- Pd₄S (P4̄2₁c): SevenNet-l3i5 (machine-learned potential) cell volume per atom 15.3 A^3/atom
- GaAl2P2Sb (I-4m2), at 3 GPa: rSCAN cell volume per atom 22.3 A^3/atom
- GaIn₃S₄Te₂ (P1): r2SCAN cell volume per atom 30.0 A^3/atom
- wurtzite AlSb: TM cell volume per atom 29.0 A^3/atom [experimental value: AlSb (F-43m): volume 28.86 Å³/atom (diffraction)]
- Ni₃CuPr₂B₄ (C222): PET-OMat-S (machine-learned potential) cell volume per atom 13.2 A^3/atom
- CoRuTa (P6₃/mmc), at 9 GPa: SG4 cell volume per atom 13.1 A^3/atom
- 1T-HfSe2 (P-3m1): LDA cell volume per atom 23.2 A^3/atom
- Ca₃BSbO₃ (P6₃/mmc): r²SCAN+D4 cell volume per atom 18.1 A^3/atom
- GaIn4P2As3 (Imm2), +1% biaxial strain in the (001) plane: PBEsol cell volume per atom 26.1 A^3/atom
- MgNiCoMn (F4̄3m): HISS (remark: doubtful) cell volume per atom 14.4 A^3/atom
- AuSrAs (P6₃/mmc): optB88-vdW cell volume per atom 25.4 A^3/atom
- TiHfSi (P4/nmm), +2.4% strain applied along the [110] axis: HISS cell volume per atom 17.3 A^3/atom